DFT results

mBEEF run on CsNa2SbSe4 (I-42m), +0.8% uniaxial strain along [100] finished: theoretical E_gap = 2.26 eV
OFR2 run on trigonal Mg3Se2Te (P3m1, no. 156) finished: theoretical E_gap = 1.98 eV
PBEsol run on MoS2Se2Ta, two-dimensional (2D) nanosheet, +4% uniaxial strain along a shortest lattice vector finished: theoretical E_gap = 0.00 eV
optB88-vdW run on tetragonal B2Hf3 (P4/mbm, no. 127) finished: theoretical E_gap = 0.00 eV
PBEsol run on tetragonal CoMn4Ni3Pd2Pt2 (I4mm, no. 107), on the lattice of Mn4Fe2Pd2CoNi3 finished: theoretical E_gap = 0.00 eV
MS-PBEl run on CdAg4As2 (R-3m), on the lattice of MgAg4As2 finished: theoretical E_gap = 0.00 eV
GW (G0W0 from r2SCAN) run on hexagonal ordered Si0.5Ge0.5 (P-6m2, no. 187), -1.5% biaxial strain in the (10-10) plane finished: theoretical E_gap = 0.85 eV; vs measured: Si0.5Ge0.5 (alloy, amorphous): optical gap 1.45 eV (film, hydrogenated a-Si,Ge:H, about 50 at.% Ge, glow discharge, Tauc plot)
HSE06 run on hexagonal O2Si (P6222, no. 180), +2.4% uniaxial strain along [0001] finished: theoretical E_gap = 7.43 eV; vs measured: unstrained O2Si (quartz, P3121): band gap 9.0 eV (approximate)
GW (G0W0 from r2SCAN) run on trigonal MgO6Sb2 (P-31m, no. 162) finished: theoretical E_gap = 4.88 eV; vs measured: MgO6Sb2 (P42/mnm): optical gap 4.05 eV (the middle of three measurements from 3.86 to 4.3 eV, at an unstated temperature)
HSE06+D3(BJ) run on monoclinic HfPt4Te10 (C2/m, no. 12), at 3 GPa finished: theoretical E_gap = 0.00 eV
Hartree-Fock run on Mg3ZnSeS2Te (C2) finished: theoretical E_gap = 8.06 eV
HSE12s run on monoclinic AsSb (C2/m, no. 12) finished: theoretical E_gap = 0.00 eV; vs measured: AsSb (R3m): band gap 0 eV (metallic, no gap)